[r²SCAN] AuCdGaTe3 (space group Cm): bulk modulus = 48 GPa
[MACE-MPA-0 (machine-learned potential)] LaThN2I (space group P21/m): energy of formation = -1.75 eV per atom
[r²SCAN] MgCdS2 (space group R3m): volume = 24.0 Å³ per atom
[r2SCAN+D3(BJ)-ATM] Be2PN3 (space group Cmc2_1): energy of formation = -1.21 eV per atom
[PET-OMAD-S (machine-learned potential)] GaAl2BN4 (space group Pm): elastic Debye temperature = 842.8 K
[LDA] Ir3Rh (space group Pm-3m) (remark: without LO-TO splitting): top optical phonon = 219 cm⁻¹
[rVV10] TiTeSe2S2 (space group P-1): volume = 24.2 Å³ per atom
[HSE06] Ca4Si2Se7S (space group Pm): theoretical smallest direct gap = 3.349 eV
[HSE06] Cs2CdO2 (space group I4/mmm), in the unit cell of Rb2CdO2: theoretical band gap = 2.99 eV
[HSEsol] InSiS3 (space group C2/m): theoretical band gap = 1.80 eV
[HSE06] RhPt5 (space group C2/m), under uniaxial strain of +1.2% in the [100] direction: volume = 14.9 Å³ per atom
[HSE06+D3(BJ)] NbSnSSe3 (space group P3m1): volume = 21.3 Å³ per atom
[PET-MAD-S 1.6 (machine-learned potential)] Tl5Cl2Br3 (space group C2/m): volume = 35.6 Å³ per atom
[MACE-MPA-0+D3(BJ) (machine-learned potential)] BiSbTe2Br2 (space group Pm): shear modulus (Hill average) = 11.47 GPa, Young's modulus (Hill average) = 29.63 GPa, Poisson's ratio (Hill average) = 0.292
[SevenNet-l3i5 (machine-learned potential)] Ti4NbV3Si4 (space group I-42m) (remark: without LO-TO splitting): top optical phonon = 397 cm⁻¹
[PBEsol] Mn2AlB2 MAB phase (space group Cmmm): density of states within about 0.4 eV of the Fermi level = 0.593 states/eV per atom, spin polarisation near the Fermi level = 13.98 %, largest spin moment on one atom = 0.348 μB [expt.: ordered moment 0.71 μB (for Mn, at 1.6 K, by neutron diffraction)]
[HSE06] Sr5MgS6 (space group C2/m), under uniaxial strain of -2.4% in the [010] direction (remark: without LO-TO splitting): top optical phonon = 270 cm⁻¹
[rVV10] LuSBr (space group Pmmn) (remark: without LO-TO splitting): top optical phonon = 314 cm⁻¹
[MACE-MPA-0 (machine-learned potential)] PdAgO2 (space group Pmmm), (001)-plane biaxial strain: +2%: volume = 14.3 Å³ per atom
[r²SCAN] TiIrCoGe (space group I-4m2): volume = 13.3 Å³ per atom
[HSE06] MgZn4HgO6 (space group C2): energy of formation = -1.35 eV per atom
[r²SCAN] V4Rh4Ga2BiSb (space group I-4), in the unit cell of Nb4Rh4Ga2BiSb (remark: without LO-TO splitting): top optical phonon = 240 cm⁻¹
[WC] GaVO4 (space group C2/m): energy of formation = -2.21 eV per atom
[PBEsol] TiV2Si6 (space group C222): energy of formation = -0.62 eV per atom